First-principles data

Task: estimate the PBEsol result for a nanosheet of Ge2MoCrTe6.
Answer: highest spin magnetic moment among all atomic sites 3.226 μB

Q: What does PBE give for hexagonal Mn2SeTe in #187 (+2.4% isotropic strain within the (0001) plane) (remark: doubtful: the gap is so narrow that the bands may be crossed or inverted)?
A: The computed band-gap energy is 0.05 eV.
In the lab, Mn2SeTe (alloy, P63mc) shows a band gap of 2.7 eV (film, UV-visible optical transmission).

Task: estimate the PBE result for monoclinic Cd2Hg2S2TeSe in #6 (+2.4% axial strain in the [001] direction).
Answer: elastic strain energy 2.108 meV per atom and applied uniaxial stress (σ > 0 for tension) 1.008 GPa

Q: What does GW (G₀W₀@PBE) give for tetragonal ZrO2 (+1% axial strain in the [110] direction)?
A: The computed band-gap energy is 5.41 eV.
Experimentally, unstrained ZrO2 (tetragonal, P42/nmc) has a band gap of 5.8 eV.

Q: What does PBEsol give for tetragonal MgZnO2 in #99 (+1.5% axial strain in the [001] direction)?
A: The a-axis lattice constant is 2.990 Å, the unit cell dimension c is 12.90 Å, the ρ is 5.254 g cm⁻³, the avg. NN distance rNN is 2.114 Å, the shortest bond length from Mg to its first coordination sphere is 2.114 Å and the d_max from Mg to its first coordination shell is 2.150 Å.

Task: estimate the r2SCAN result for a nanosheet of Sb2Se2Te.
Answer: computed band-gap energy 0.90 eV

Q: What does rev-vdW-DF2 give for hexagonal GeSiC2 in #187 (at a pressure of 8 GPa)?
A: The a-axis lattice constant is 3.141 Å, the unit cell dimension c is 5.987 Å, the ρ is 4.049 g cm⁻³, the avg. NN distance rNN is 1.813 Å, the shortest bond length from Ge to its first coordination sphere is 1.813 Å and the d_max from Ge to its first coordination shell is 1.813 Å.

Q: What does LAK give for Cs2Pb2Br3I3 in Cmmm (+0.75% biaxial strain in the (010) plane)?
A: The computed band-gap energy is 2.00 eV.
As measured, Cs2Pb2Br3I3 (alloy, Pnma) has a band gap of 2.17 eV (film, 295 K, optical absorption).

Q: What does PBE give for tetragonal BaPbRu2O6 in #123?
A: The net magnetic moment μ is 0.31 Bohr magnetons per atom.

Task: estimate the PBEsol result for trigonal BeZnSeTe in #156 (remark: without LO-TO splitting).
Answer: highest optical phonon frequency at Γ 460 1/cm

Q: What does GFN1-xTB (tight binding) give for monoclinic Ti3CN2 in #12?
A: The minimum optical phonon frequency ω_min at the Γ point (imaginary modes negative) is 117.8 1/cm.

Task: estimate the GFN1-xTB (tight binding) result for trigonal GaAl2P3 in #156.
Answer: compression modulus 66 GPa

Task: estimate the PBEsol result for rock salt ZnS in #225.
Answer: ρ 5.109 g cm⁻³, avg. NN distance rNN 2.511 Å, a-axis lattice constant 5.022 Å and average distance from the Zn site to its 6 nearest neighbors 2.511 Å
As measured, ZnS (phase not stated) has a density of 4.08 g/cm³.

Task: estimate the RPBE result for orthorhombic SnSi2Ge3 in #44 (remark: doubtful: the gap is so narrow that the bands may be inverted).
Answer: hole effective mass (harmonic mean over directions) 0.059 m_e

Task: estimate the PBEsol result for paraelectric CsH2PO4 (+2.25% [001]/[010] shear strain).
Answer: elastic strain energy 0.200 meV per atom and shearing stress (τ) 0.196 GPa

Task: estimate the HSE06@PBE result for monoclinic Ge8SSe7 in #6 (-1.5% isotropic strain within the (001) plane).
Answer: computed band-gap energy 0.85 eV

Task: estimate the PBE result for a nanosheet of TiSnS4 (at the lattice parameters of ZrSnS4).
Answer: conduction band minimum below the vacuum level 6.34 eV

Task: estimate the SevenNet-0 (machine-learned potential) result for trigonal HfSnO4 in #164 (at a pressure of 2 GPa).
Answer: V/N 29.4 Å³ per atom

Q: What does r²SCAN+D4 give for α-Al?
A: The density of states N(E) averaged over approximately EF ± 0.2 eV is 0.343 states/eV per atom, the mean Fermi speed is 15.41 10⁵ m/s, the shear modulus (VRH average) is 48.49 GPa, the modulus of elasticity (Hill average) is 124.6 GPa, the single-crystal elastic constant C11 is 152.0 GPa and the single-crystal elastic constant C12 is 68.44 GPa.
In the lab, it shows a shear modulus of 26.5 GPa (isotropic-solid value), a Young's modulus of 69 GPa (293 K), a C11 of 106.43 GPa (fcc, single crystal, 300 K, adiabatic) and a C12 of 61.3 GPa (fcc).

Q: What does HSE06@PBE give for Al4P2AsSb in Pmm2?
A: The computed band-gap energy is 1.59 eV.

Task: estimate the PBEsol result for rhombohedral Li4NCl in #166 (under biaxial strain of -3% in the (0001) plane, other dimensions fixed).
Answer: ε(0) 8.6

Q: What does rSCAN give for trigonal SiGe7 in #156 (remark: doubtful: it includes the strain energy of another functional's geometry)?
A: The formation energy per atom is 0.02 eV atom⁻¹.

Task: estimate the PBE result for monoclinic TaNbNi2Al4 in #8 (+2.25% isotropic strain within the (001) plane).
Answer: density of states N(E) averaged over approximately EF ± 0.2 eV 0.782 states/eV per atom

Q: What does PBE give for cubic FeCo2Pt in #225?
A: The ρ is 12.10 g cm⁻³, the avg. NN distance rNN is 2.543 Å, the a-axis lattice constant is 5.872 Å and the average distance from the Pt site to its 8 nearest neighbors is 2.543 Å.

Task: estimate the r2SCAN result for SnP in I4mm (-2% biaxial strain in the (001) plane).
Answer: computed band-gap energy 0.00 eV

Q: What does PET-OMat-S (machine-learned potential) give for monoclinic Ni4SiGe3 in #6 (+2% axial strain in the [001] direction)?
A: The V/N is 13.3 Å³ per atom.

Task: estimate the LDA result for rhombohedral AgNO3 in #167.
Answer: hole effective mass (harmonic mean over directions) 2.258 m_e

Q: What does LDA (VWN) give for monoclinic Zn7Cu3 in #5 (at the lattice parameters of Au7Cu3)?
A: The density of states N(E) averaged over approximately EF ± 0.2 eV is 0.321 states/eV per atom.

Task: estimate the PET-MAD-S 1.6 (machine-learned potential) result for monoclinic CdZn5O6 in #8 (+0.8% axial strain in the [001] direction).
Answer: V/N 12.5 Å³ per atom

Q: What does PBEsol give for trigonal ScAlN2 in #156 (at a pressure of 10 GPa)?
A: The hole effective mass (harmonic mean over directions) is 0.393 m_e.

Q: What does PBEsol give for trigonal Mg3Zn2CdO6 in #157?
A: The minimum optical phonon frequency ω_min at the Γ point (imaginary modes negative) is 110.0 1/cm.

Task: estimate the LDA result for orthorhombic MgSiN2 in Pna21.
Answer: hole effective mass (harmonic mean over directions) 1.408 m_e